Computed values

Formula & Space group & experiment & Functional & Result \\
\hline
Co3GeRuSi3 & R3, #146 & - & PET-OMat-S (machine-learned potential) & Hill shear modulus 93.73 GPa; Young's modulus (Voigt–Reuss–Hill average) 242.6 GPa; elastic constant C11 316.2 GPa; elastic constant C12 129.7 GPa; elastic constant C13 132.7 GPa; elastic constant C33 344.7 GPa \\
gallium monoarsenide & - & shear modulus 46.6 GPa, Young's modulus 117 GPa, C11 118 GPa (293 K), C12 53.84 GPa (single crystal, 298 K), C44 59.2 GPa (cubic, single crystal) & DFT (r2SCAN) & Hill shear modulus 47.65 GPa; Young's modulus (Voigt–Reuss–Hill average) 117.3 GPa; elastic constant C11 118.0 GPa; elastic constant C12 49.85 GPa; elastic constant C44 59.68 GPa \\
Pb6S2SeTe3 & C2/m, #12 & - & PET-MAD-S 1.6 (machine-learned potential) & Hill shear modulus 22.21 GPa; Young's modulus (Voigt–Reuss–Hill average) 57.28 GPa; νH 0.289; polycrystalline longitudinal elastic wave velocity vl 3.095 km/s; speed of sound (shear waves, polycrystal) 1.685 km/s; elastic-constant Debye temperature TD 177.6 K \\
Ag2GaSScSe3 & P1, #1 & - & HISS & Hill shear modulus 14.41 GPa; Young's modulus (Voigt–Reuss–Hill average) 39.82 GPa; ω_max(Γ) of the simulation cell 359.5 cm-1; Ag2Ga2SSe3–Ag2Sc2SSe3 mixing energy (C2 endmembers as reference) 7.882 meV atom⁻¹; νH 0.381; polycrystalline longitudinal elastic wave velocity vl 3.917 km/s \\
Bi2CsLi4Rb & Pmm2, #25 & - & DFT (PBEsol) & Hill shear modulus 9.82 GPa; Young's modulus (Voigt–Reuss–Hill average) 24.32 GPa; ω_max(Γ) of the simulation cell 377.7 cm-1; νH 0.238; polycrystalline longitudinal elastic wave velocity vl 2.553 km/s; speed of sound (shear waves, polycrystal) 1.497 km/s \\
LaLiSe2 & R-3m, #166 & - & SevenNet-l3i5 (machine-learned potential) & Hill shear modulus 11.48 GPa; Young's modulus (Voigt–Reuss–Hill average) 30.93 GPa; elastic constant C11 67.45 GPa; elastic constant C12 31.51 GPa; elastic constant C13 21.42 GPa; elastic constant C33 38.02 GPa \\
As2BaSr & P-6m2, #187 & - & SevenNet-0 (machine-learned potential) & Hill shear modulus 17.99 GPa; Young's modulus (Voigt–Reuss–Hill average) 46.96 GPa; elastic constant C11 72.97 GPa; elastic constant C12 35.75 GPa; elastic constant C13 25.74 GPa; elastic constant C33 50.65 GPa \\
Br2CdCl4CsIn & C2, #5 & - & DFT (PBEsol) & Hill shear modulus 5.19 GPa; Young's modulus (Voigt–Reuss–Hill average) 13.97 GPa; νH 0.346; polycrystalline longitudinal elastic wave velocity vl 2.501 km/s; speed of sound (shear waves, polycrystal) 1.212 km/s \\
As2Cs3Cu3 & R-3m, #166 & - & PET-OMat-S (machine-learned potential) & Hill shear modulus 4.83 GPa; Young's modulus (Voigt–Reuss–Hill average) 13.37 GPa; elastic constant C11 27.95 GPa; elastic constant C12 9.86 GPa; elastic constant C13 15.91 GPa; elastic constant C33 38.85 GPa \\
HfSnO4 & P2/c & - & DFT (r2SCAN) & Hill shear modulus 52.57 GPa; Young's modulus (Voigt–Reuss–Hill average) 143.9 GPa; νH 0.368; polycrystalline longitudinal elastic wave velocity vl 5.901 km/s; speed of sound (shear waves, polycrystal) 2.693 km/s \\
AgMg2GaO4 & I-42m & - & SevenNet-0 (machine-learned potential) & Hill shear modulus 34.30 GPa; Young's modulus (Voigt–Reuss–Hill average) 93.03 GPa; elastic constant C11 149.5 GPa; elastic constant C12 99.48 GPa; elastic constant C13 93.87 GPa; elastic constant C33 112.8 GPa \\
As2Au2CaSr & Imm2, #44 & - & SevenNet-l3i5 (machine-learned potential) & Hill shear modulus 19.73 GPa; Young's modulus (Voigt–Reuss–Hill average) 52.69 GPa; ω_max(Γ) of the simulation cell 188.4 cm-1; νH 0.336; polycrystalline longitudinal elastic wave velocity vl 3.233 km/s; speed of sound (shear waves, polycrystal) 1.608 km/s \\
AlAsIn4N4 & Imm2, #44 & - & SevenNet-l3i5 (machine-learned potential) & Hill shear modulus 38.19 GPa; Young's modulus (Voigt–Reuss–Hill average) 102.3 GPa; νH 0.340; empirical Vickers hardness estimate 5.767 GPa; polycrystalline longitudinal elastic wave velocity vl 5.112 km/s; speed of sound (shear waves, polycrystal) 2.519 km/s \\
Zr3Si5 & P-62m & - & MACE-MPA-0 (machine-learned potential) & Hill shear modulus 88.29 GPa; Young's modulus (Voigt–Reuss–Hill average) 220.6 GPa; elastic constant C11 240.5 GPa; elastic constant C12 90.83 GPa; elastic constant C13 95.62 GPa; elastic constant C33 279.2 GPa \\
Cu2MoRu3 & P4/mmm, #123 & - & PET-MAD-S 1.6 (machine-learned potential) & Hill shear modulus 72.57 GPa; Young's modulus (Voigt–Reuss–Hill average) 195.5 GPa; elastic constant C11 278.5 GPa; elastic constant C12 164.2 GPa; elastic constant C13 193.4 GPa; elastic constant C33 254.5 GPa \\
Ba2CN2Cl2 & C2/m & - & SG4 & Hill shear modulus 12.69 GPa; Young's modulus (Voigt–Reuss–Hill average) 34.26 GPa; ω_max(Γ) of the simulation cell 2025 cm-1; νH 0.350; polycrystalline longitudinal elastic wave velocity vl 3.814 km/s; speed of sound (shear waves, polycrystal) 1.830 km/s \\
BaLaPt4 & F-43m, #216 & - & MACE-MPA-0 (machine-learned potential) & Hill shear modulus 35.65 GPa; Young's modulus (Voigt–Reuss–Hill average) 96.88 GPa; elastic constant C11 150.8 GPa; elastic constant C12 96.11 GPa; elastic constant C44 42.57 GPa; νH 0.359 \\
AsB4PSb2 & Pmm2, #25 & - & PET-OMat-S (machine-learned potential) & Hill shear modulus 95.67 GPa; Young's modulus (Voigt–Reuss–Hill average) 225.0 GPa; νH 0.176; empirical Vickers hardness estimate 14.45 GPa; polycrystalline longitudinal elastic wave velocity vl 6.800 km/s; speed of sound (shear waves, polycrystal) 4.264 km/s \\
BiBrMgSe2 & C2/m, #12 & - & PET-OMat-S (machine-learned potential) & Hill shear modulus 14.78 GPa; Young's modulus (Voigt–Reuss–Hill average) 37.06 GPa; νH 0.254; polycrystalline longitudinal elastic wave velocity vl 2.811 km/s; speed of sound (shear waves, polycrystal) 1.615 km/s; elastic-constant Debye temperature TD 176.7 K \\
Hg5MgSe4Te2 & P31m, #157 & - & PET-OMat-S+D3(BJ) (machine-learned potential) & Hill shear modulus 11.58 GPa; Young's modulus (Voigt–Reuss–Hill average) 31.95 GPa; elastic constant C11 60.09 GPa; elastic constant C12 40.27 GPa; elastic constant C13 29.87 GPa; elastic constant C33 76.18 GPa \\
CoCu2 & C2/m, #12 & - & PET-OMat-S (machine-learned potential) & Hill shear modulus 55.77 GPa; Young's modulus (Voigt–Reuss–Hill average) 149.3 GPa; νH 0.339; polycrystalline longitudinal elastic wave velocity vl 5.070 km/s; speed of sound (shear waves, polycrystal) 2.503 km/s; elastic-constant Debye temperature TD 369.9 K \\
GeN4Sc2Zn & I-4, #82 & - & PET-MAD-S 1.6 (machine-learned potential) & Hill shear modulus 59.85 GPa; Young's modulus (Voigt–Reuss–Hill average) 159.2 GPa; elastic constant C11 202.5 GPa; elastic constant C12 132.3 GPa; elastic constant C13 133.4 GPa; elastic constant C33 199.3 GPa \\
GeSe8Sn3 & P2/m, #10 & - & DFT-LDA & Hill shear modulus 19.56 GPa; Young's modulus (Voigt–Reuss–Hill average) 50.27 GPa; νH 0.285 \\
LaScO3 & P-6m2 & - & PET-MAD-S 1.6 (machine-learned potential) & Hill shear modulus 39.53 GPa; Young's modulus (Voigt–Reuss–Hill average) 106.4 GPa; elastic constant C11 162.1 GPa; elastic constant C12 101.0 GPa; elastic constant C13 45.36 GPa; elastic constant C33 351.0 GPa \\